HfTi₂N₃ (No. 164) by r2SCAN+SOC (remark: doubtful: it includes the strain energy of another functional's geometry) -> formation energy -1.90 eV atom⁻¹
ordered PbTe₀.₅S₀.₅ (No. 166), carbon-on-sulfur substitution, biaxial ε_∥ = -1.5% in (0001) ({111} in cubic indices), 1/7 substitution by GGA-PBE -> substitutional energy 5.41 eV
Mg₂ZnO₃ (No. 164), copper-on-zinc substitution, substitution level 1/6 by r2SCAN+D3(BJ)-ATM -> total magnetic moment per cell 1 μB, maximum atom-resolved spin moment 0.676 μB
ZnAl2O4 spinel (Fd-3m), neutral Li interstitial, 28-atom cell, from the pure elements by WC (remark: doubtful: it includes the strain energy of another functional's geometry) -> E_form 3.21 eV
MgTa₂O₆ (magnesium tantalate) (No. 136), (001) face, 4.6 Å thick film by LDA -> EA 6.24 eV
Ge₃N₄ (germanium(IV) nitride) (No. 220), oxygen-on-nitrogen substitution, substitution level 1/16 by rSCAN (remark: doubtful: it includes the strain energy of another functional's geometry) -> substitutional energy -0.31 eV
PbSnI₆ (No. 146), two-dimensional structure, 1 monolayer by HSE06@PBE -> calculated lowest direct band-gap energy E_dir 1.638 eV
ordered Sn₀.₂₅Si₀.₂₅Ge₀.₅(101̄0) slab (No. 186), H-passivated thin film, t = 3.6 Å by BLYP -> EA 3.27 eV
Bi₃SbTeSe₅, two-dimensional structure by GGA-PBE (remark: doubtful: it includes the strain energy of another functional's geometry) -> formation energy -0.30 eV atom⁻¹
zinc-blende GaP (F-43m), (110) surface, 7.7 Å film by GGA-PBEsol -> calculated band gap 1.11 eV; vs measured: bulk GaP (zinc-blende, F-43m): band gap = 2.3 eV (indirect)
LiLa5Si4 (Amm2) by GGA-PBE -> formation energy -0.52 eV atom⁻¹
infinite-layer SrFeO₂ (No. 123) by GGA-PBE -> electronic DOS in a window of about ±0.4 eV centered on the Fermi energy 0.486 states/eV per atom, electron spin polarization in an energy window around E_F -66.62 %, maximum atom-resolved spin moment 2.879 μB; vs measured: ordered moment = 3.6 μB (for Fe, at 10 K, by neutron diffraction, on a powder)
Ti₂AgIn(110) slab (No. 99), 9.3 Å thick film by LDA -> surface energy γ 1.46 J/m^2
SnF₂ (tin(II) fluoride) (No. 92), (001) face, 6.3 Å thick film by GGA-PBE -> avg. NN distance r_NN 2.206 angstrom, distance between the top and bottom atomic planes of the slab 3.740 angstrom, minimum nearest-neighbour distance 2.150 angstrom
TaNbAsP (No. 44) by rev-vdW-DF2 -> electronic DOS in a window of about ±0.2 eV centered on the Fermi energy 0.176 states/eV per atom
ordered W₀.₂₅Mo₀.₇₅S₂ (No. 25), phosphorus-on-sulfur substitution (site 1 of 4), substitution level 1/16 by rev-vdW-DF2 -> calculated largest energy gap near the Fermi level 0.482 eV, calculated HOMO-LUMO gap 0.000 eV
Ba₂IrO₄(001) slab (No. 139), 6.5 Å thick film by r²SCAN -> calculated band gap 0.00 eV; vs measured: Ba2IrO4 (I4/mmm): band gap = 0.11 eV (film, 295 K, optical absorption edge)
Ba₃SiO₅ (tribarium silicate) (No. 140), antimony-on-silicon substitution, substitution level 1/4 by LDA -> total magnetic moment per cell 1 μB, maximum atom-resolved spin moment 0.212 μB
ordered In₀.₈Ga₀.₂P (No. 160) by GGA-PBE -> unit-cell edge length a 4.152 angstrom, unit cell dimension c 50.92 angstrom, density 4.481 g/cc, avg. NN distance r_NN 2.518 angstrom, minimum nearest-neighbour distance 2.385 angstrom
Ag2SiTeO6 (R3) by HSE06@PBE -> calculated HOMO-LUMO gap 2.231 eV
FeCo₂Pt(110) slab (No. 47), 8.4 Å thick film by GGA-PBE -> vacuum work function 4.83 eV
CaCu5-type YNi₅, hafnium-on-yttrium substitution, substitution level 1/6 by GGA-PBEsol -> electronic DOS in a window of about ±0.4 eV centered on the Fermi energy 1.194 states/eV per atom, electron spin polarization in an energy window around E_F -18.29 %, maximum atom-resolved spin moment 0.263 μB
BiSbSeTe₂, two-dimensional structure by PW91 -> IP 5.25 eV
HfWV₂O₈ (No. 47) by r2SCAN+rVV10 (remark: doubtful: it includes the strain energy of another functional's geometry) -> formation energy -2.79 eV atom⁻¹